crystal & space group & case & method & volume per atom [A^3/atom] & observed \\
\hline
TiSi$_{2}$C$_{3}$ & P3m1, trigonal & (0001) in-plane biaxial strain of -1.5% & LDA & 10.8 & - \\
antiperovskite Sc$_{3}$InC & - & - & GGA-PBEsol & 18.3 & - \\
ordered Mg$_{0.6}$Zn$_{0.4}$S & I4/mmm, tetragonal & under 20 GPa pressure & MACE-MPA-0 (machine-learned potential) & 14.5 & - \\
ordered Ta$_{0.5}$Nb$_{0.5}$C & R-3m, rhombohedral & - & PET-MAD-S 1.6 (machine-learned potential) & 11.2 & - \\
Li$_{2}$AuBi & F-43m, cubic & - & GGA-PBEsol & 18.8 & volume 18.38 Å³/atom (diffraction) \\
face-centered cubic zirconium & - & - & r²SCAN & 23.3 & Zr (Im-3m): volume 23.72 Å³/atom (diffraction) \\
GeSi4C5 & I-4 & -1% uniaxial strain along [110] & LDA & 10.3 & - \\
ordered PbS$_{0.2}$Se$_{0.2}$Te$_{0.6}$ & I4mm, tetragonal & under uniaxial strain of +1.6% in the [001] direction & LDA & 30.1 & - \\
Ga$_{2}$AlP$_{2}$Sb & P3m1, trigonal & - & r²SCAN & 23.0 & - \\
ordered Si$_{2.5}$Ge$_{0.5}$C$_{2}$ & R3m, rhombohedral & - & PET-MAD-S 1.6 (machine-learned potential) & 12.6 & - \\
Ge5Si3 & P3m1 & -2.4% uniaxial strain along [0001] & Tersoff (force field) & 21.3 & - \\
Ta$_{3}$Nb$_{2}$VN$_{6}$ & P-6, hexagonal & under uniaxial strain of -1% in the [0001] direction & PET-OMAD-S (machine-learned potential) & 10.9 & - \\
TaCu & R-3m, rhombohedral & - & GGA-PBEsol & 15.1 & - \\
ZrTi$_{2}$GeO$_{8}$ & P2, monoclinic & under uniaxial strain of -1.5% in the [010] direction & PET-OMat-S (machine-learned potential) & 12.2 & - \\
ordered Zn$_{0.5}$Hg$_{0.5}$Se$_{0.5}$Te$_{0.5}$ & Pmm2, orthorhombic & (001) in-plane biaxial strain of +4.5% & Stillinger-Weber (force field) & 29.0 & - \\
Cd$_{2}$BeSe$_{3}$ & P3m1, trigonal & - & r2SCAN+D3(BJ) & 24.3 & - \\
ordered Hf$_{0.6}$Zr$_{0.4}$Se$_{2}$ & P-3m1, trigonal & (0001) in-plane biaxial strain of -0.5% & MACE-MPA-0+D3(BJ) (machine-learned potential) & 23.9 & - \\
CoPd & C2/m, monoclinic & (100) in-plane biaxial strain of -1% & MEAM (force field) & 12.8 & - \\
ordered HgSe$_{0.5}$Te$_{0.5}$ & P3m1, trigonal & - & GGA-PBEsol & 31.8 & - \\
TaBGe$_{2}$ & R3m, rhombohedral & - & PET-OMat-S (machine-learned potential) & 15.5 & - \\
Cu$_{2}$CoSnSe$_{4}$ (copper cobalt tin selenide) & Fmm2, orthorhombic & under uniaxial strain of +1.5% in the [001] direction & GGA-PBEsol & 21.9 & unstrained Cu2CoSnSe4 (I-42m): volume 22.72 Å³/atom (diffraction) \\
ScNi$_{6}$AsP$_{3}$ & P-6m2, hexagonal & under uniaxial strain of -2.4% in the [0001] direction & WC & 12.1 & - \\
monoclinic disilver carbonate & - & under uniaxial strain of -1.6% in the [010] direction & GGA-PBEsol & 12.3 & unstrained Ag2CO3 (P21/m): volume 12.57 Å³/atom (diffraction) \\
AgCu2Al & F-43m & - & GGA-PBE & 14.1 & - \\